Simulation summary

We ran r²SCAN on a Mg-for-Al substitution in Li5AlS4 (space group P21/m, no. 11) (1/4 substitution) and found that its calculated max. energy gap near EF is 4.223 eV and its calculated E_gap (HOMO-LUMO) is 0.000 eV.
When a neutral Te vacancy defect (site 7 of 7) in MgCd5ZnTe7 (space group R3m, no. 160) (42-atom supercell) is calculated with HSE12s, the calculated max. energy gap near EF is 1.663 eV and the calculated E_gap (HOMO-LUMO) is 1.663 eV.
When an As-for-Se substitution in Cu3NbS3Se (space group R3m, no. 160) (1/4 substitution) is calculated with rev-vdW-DF2, the calculated max. energy gap near EF is 1.376 eV and the calculated E_gap (HOMO-LUMO) is 0.000 eV.
When Li2TaO3 (space group Fddd, no. 70) is calculated with SCAN, the calculated max. energy gap near EF is 2.594 eV and the calculated E_gap (HOMO-LUMO) is 0.717 eV.
When a neutral O vacancy defect (site 4 of 4) in α-potassium lutetium double tungstate (24-atom supercell) is calculated with SOGGA, the calculated max. energy gap near EF is 2.765 eV and the calculated E_gap (HOMO-LUMO) is 0.496 eV.
When KCr5Se8 (space group C2/m) is calculated with HSE, the calculated max. energy gap near EF is 0.926 eV, the calculated E_gap (HOMO-LUMO) is 0.926 eV and the largest atomic spin magnetic moment is 3.156 Bohr magnetons.
We ran DD-RSH-CAM on a Ru-for-Nb substitution in lanthanum orthoniobate (LaNbO4) (space group I41/a, no. 88) (1/8 substitution) (remark: doubtful) and found that its calculated max. energy gap near EF is 3.506 eV. Measurements on undoped LaNbO4 (monoclinic fergusonite, C2/c) find a band gap of 4.35 eV (powder, UV-vis diffuse reflectance).
When S substituting for N (site 4 of 6) in AlB2N3 (space group Pm) (1 in 36) is calculated with GGA-PBEsol (remark: doubtful: the cell isn't fully relaxed), the calculated max. energy gap near EF is 2.608 eV and the calculated E_gap (HOMO-LUMO) is 0.000 eV.
When Y substituting for Mg (site 3 of 3) in Mg3Zn5O8 (space group R3m) (1 in 9) is calculated with HSE, the calculated max. energy gap near EF is 2.053 eV and the calculated E_gap (HOMO-LUMO) is 0.000 eV.
When a Cd-for-Li substitution in LiBa2CuP2 (space group P-6m2, no. 187) (1/4 substitution) is calculated with HSE, the calculated max. energy gap near EF is 0.499 eV.
We ran r2SCAN+rVV10 on a neutral Pb vacancy (site 1 of 2) in Pb2CdSSe2 (space group Imm2) (30-atom cell) and found that its calculated max. energy gap near EF is 0.932 eV and its calculated E_gap (HOMO-LUMO) is 0.000 eV.
We ran HSE06@PBE on ordered Ge0.8Si0.2 (space group C2/m, no. 12) and found that its calculated max. energy gap near EF is 0.928 eV and its calculated E_gap (HOMO-LUMO) is 0.928 eV. Measurements on Ge0.8Si0.2 (diamond, random alloy, Fd-3m) find a band gap of 0.85 eV (300 K).
When a neutral P vacancy (site 2 of 2) in In2Ga2P3As (space group Amm2) (32-atom cell) is calculated with B1WC, the calculated max. energy gap near EF is 0.823 eV and the calculated E_gap (HOMO-LUMO) is 0.000 eV.
When ordered Ga2.5Al0.5N2P (space group P3, no. 143) is calculated with r²SCAN, the calculated max. energy gap near EF is 0.855 eV and the calculated E_gap (HOMO-LUMO) is 0.855 eV.
When a neutral La vacancy in LaHfNO2 (space group I212121) (30-atom cell) is calculated with r2SCAN+D3(BJ), the calculated max. energy gap near EF is 2.716 eV and the calculated E_gap (HOMO-LUMO) is 0.000 eV. Experiment gives undoped LaHfNO2 (Pnma) a band gap of 3.35 eV.
We ran HSE on Se substituting for P in AlP (space group P42/mnm) (1 in 32) and found that its calculated max. energy gap near EF is 2.381 eV and its calculated E_gap (HOMO-LUMO) is 0.000 eV. Experiment gives undoped AlP (F-43m) a band gap of 2.5 eV (0 K).